Compound  Space group  System  Theory  Remark  Result  expt.
tetragonal La₂RhPt₃Si₄  P-4m2  nickel replacing silicon (site 3 of 3), 6.25% Ni-doped  r²SCAN  -  lattice parameter a 4.240 Å; c 10.03 Å; mean dopant-site bond length (CN = 5) 2.579 Å; change in average atomic volume -0.124 %  -
rhombohedral Au₆InBi₅  R32  -  HSE06  -  volume 25.1 Å3/atom  -
tetragonal GdMnSi  P4/nmm  antimony replacing silicon, 1 in every 8 substituted  PBEsol+DMFT  -  largest persistent d-electron local moment in the paramagnet 2.215 μ_B; largest instantaneous d-shell magnetic moment 2.777 μ_B  -
trigonal PtSSe  P-3m1  indium replacing platinum, 1 in every 8 substituted  LDA  doubtful: it includes the strain energy of another functional's geometry  energy of substitution 0.00 eV  -
tetragonal TiCu₂Sb  P4/mmm  neutral titanium antisite on the antimony site, pure-element reservoirs, 32-atom supercell  PBEsol  -  E_form 1.18 eV  -
MnSnSb2O8  Cmmm  neutral Mn-on-Sb antisite, 24-atom cell, from the pure elements  r2SCAN-L  not the ground state; doubtful: it includes the strain energy of another functional's geometry  E_form -1.68 eV  -
cubic Sc₂O₃  -  -  r²SCAN  -  theoretical largest E_g near the Fermi energy 4.437 eV; theoretical energy separation between the highest filled and lowest empty states 4.437 eV  band gap 6.0 eV (cubic)
Cu3Au-type PtCu₃(111) slab  -  6.4 Å thick layer  r²SCAN  -  theoretical band gap E_g 0.00 eV  bulk PtCu3 (ordered L1_2, Pm-3m): band gap 0 eV (metallic, no gap)
cubic PdNiIn₂  Fm-3m  neutral nickel antisite on the palladium site, pure-element reservoirs, 32-atom supercell  HSE06  doubtful: it includes the strain energy of another functional's geometry  E_form 0.96 eV  -
orthorhombic W₂MoCo₃(110) slab  Pmm2  8.5 Å thick layer  PBEsol  -  surface energy σ 2.84 J/m²  -
InBi2Te4  R-3m  sheet, 2 layers  r2SCAN+D3(BJ)  -  work function φ 4.72 eV  -
cubic Ti₄CuTe₈  F-43m  -  PBEsol+DMFT  -  largest persistent d-electron local moment in the paramagnet 0.220 μ_B; largest instantaneous d-shell magnetic moment 1.548 μ_B; quasiparticle mass renormalisation 1.238  -
orthorhombic Hf₂ZrIrAu₂Al₃  Amm2  -  MS1  -  DOS within ~0.4 eV of E_F 0.520 states/eV per atom  -
Zr2FePt9  P4/mmm  W substituting for Zr, 1 in 4  PBEsol  not the ground state  energy of substitution 3.52 eV  -
cubic K₂MnH₆(110) slab  Fm-3m  11.4 Å thick layer  HSE06  -  surface energy σ 0.20 J/m²  -
monoclinic Mo₃VSe₇Te  Cm  2D sheet, thickness of 2 layers  r2SCAN+D3(BJ)-ATM  -  cleavage energy E_cl 0.36 J/m²  -
orthorhombic ordered MgZn₀.₅Cd₁.₅Hf  Fmmm  -  GAM  -  volume 20.9 Å3/atom  -
LaCoIn5  P4/mmm  Zr substituting for La, 1 in 4  r2SCAN+rVV10  -  DOS within ~0.4 eV of E_F 0.423 states/eV per atom  -
In₂SSe₂  -  2D sheet  HSE06  -  electron affinity 4.31 eV  -
Rb2NaScBr6  I4/m  S substituting for Br (2-fold site), 1 in 30  PBEsol  -  energy of substitution 2.73 eV  -
rhombohedral Y₄CuZn₂Ga  R-3m  magnesium replacing zinc, 1 in every 8 substituted  HSE12  -  DOS within ~0.4 eV of E_F 0.563 states/eV per atom  -
monoclinic Ca₂ScCu₉  C2/m  -  PBEsol  -  lowest q = 0 optical phonon frequency ν_opt (minus sign if imaginary) 86.23 1/cm  -
monoclinic La₄PdPSe₂  P2/m  -  HISS  -  DOS within ~0.4 eV of E_F 0.481 states/eV per atom; Voigt–Reuss–Hill shear modulus 33.15 GPa; VRH Young's modulus 86.07 GPa; Poisson's ratio ν_H in the Hill approximation 0.298; isotropic aggregate V_P 4.292 km s⁻¹; transverse sound velocity v_t of the polycrystalline aggregate 2.301 km s⁻¹  -
rhombohedral Ti₃Mo₃Al₂  R32  -  HSE12s  -  DOS within ~0.4 eV of E_F 0.706 states/eV per atom  -
cubic Rb₂VMnF₆  Fm-3m  titanium replacing vanadium, 1 in every 4 substituted  N12  -  total spin magnetic moment of the cell 9 μ_B; highest spin moment of any atom 4.407 μ_B  -
trigonal NbW₃S₅Se₃  P3m1  neutral niobium antisite on the tungsten site (site 3 of 3), 36-atom host supercell  r2SCAN+D3(BJ)  -  DOS within ~0.4 eV of E_F 0.291 states/eV per atom  -
orthorhombic NiIn₂(010) slab  Fddd  4.7 Å thick layer  MACE-MPA-0 (machine-learned potential)  -  surface energy σ 0.70 J/m²  -
orthorhombic CuGeO₃  -  -  LDA  not the ground state; doubtful  theoretical largest E_g near the Fermi energy 0.394 eV  optical gap 3.5 eV (roughly, at an unstated temperature, from the absorption edge)
hexagonal MgAlB₄(11-20) slab  P6/mmm  9.1 Å thick layer  PBEsol  -  work function φ 4.63 eV  -
tetragonal IrPdZnSn  I-4m2  -  HSE06  -  DOS within ~0.2 eV of E_F 0.247 states/eV per atom; mean Fermi velocity ⟨v_F⟩ 9.673 10⁵ m/s  -
orthorhombic GaTaO₄  Pbcn  -  HISS  -  theoretical E_g (direct) 5.556 eV  -
orthorhombic Sc₃Si(100) slab  Pnma  10.7 Å thick layer  r²SCAN  -  mean nearest-neighbor separation 2.716 Å; distance between the top and bottom atomic planes of the slab 9.778 Å; minimum nearest-neighbour distance 2.646 Å  -